## RbTl2CuCl5 [I4/mcm, #140]
HSE results
largest unsigned sphere-projected magnetic moment among copper sites: 0.41 μB

## C8H4Cu2IN5 [C2/c, #15]
r2SCAN+rVV10 results
density of states effective mass for electrons: 9.4 m_0
effective conduction band density of states (300 K): 7.2e+20 per cm³
energy separation between the two lowest conduction bands: 0.00 eV
effective mass of a hole (m*h): 15 m_0
DOS effective mass m*_DOS (holes): 11 m_0
hole effective density of states (Nv) at room temperature: 9.3e+20 per cm³

## BaZnGa [Cmce, #64]
r²SCAN results
Ba 5p orbital occupancy per atom: 6.0
occupied Ba 5p band centre relative to EF: -13.77 eV
Zn 3d orbital occupancy per atom: 10
occupied Zn 3d band centre relative to EF: -7.23 eV
Ga 4s orbital occupancy per atom: 1.5
occupied Ga 4s band centre relative to EF: -5.92 eV

## LaAlO3 (lanthanum aluminium oxide) [C2/c, #15]
r²SCAN results
EFG Vzz (Al): -1.77 ×10²¹ V/m²
quadrupole asymmetry parameter for aluminum: 0.69
abs(CQ) for Al: 6.28 MHz
highest Al NQR frequency: 1.75 MHz

## CaRhN [P4/mmm, #123]
r²SCAN results
shortest Rh–N distance: 1.87 Å
shortest Ca–N distance: 2.54 Å

## alpha-quartz silicon(IV) oxide
r²SCAN results
Pugh ratio (K/G): 0.86
longitudinal wave velocity: 6.07 km s⁻¹
sound velocity vT (shear mode): 4.10 km s⁻¹
mean sound velocity vm: 4.47 km s⁻¹
ΘD: 572 K
κph,min: 1.5 W m⁻¹ K⁻¹
expt.: longitudinal speed of sound 5970 m/s (quartz, mean over crystal orientations), transverse speed of sound 4.09 km/s (295 K, Voigt-Reuss-Hill average of measured elastic constants), Debye temperature 586 K (quartz, single crystal); SiO2 (C2/c): mean speed of sound 5.042 km/s (measured elastic constants)

## Ba2CaSb2 [Ibam, #72]
r2SCAN+rVV10 results
hole effective mass along the b axis: 0.25 m_0
m*h,∥c: 0.32 m_0
effective mass of holes in the a direction: 2.1 m_0

## La2PdSe3 [Pnma, #62]
r2SCAN+rVV10 results
hole effective mass along the b axis: 0.81 m_0
effective mass of holes in the a direction: 2.1 m_0
m*h,∥c: 3.0 m_0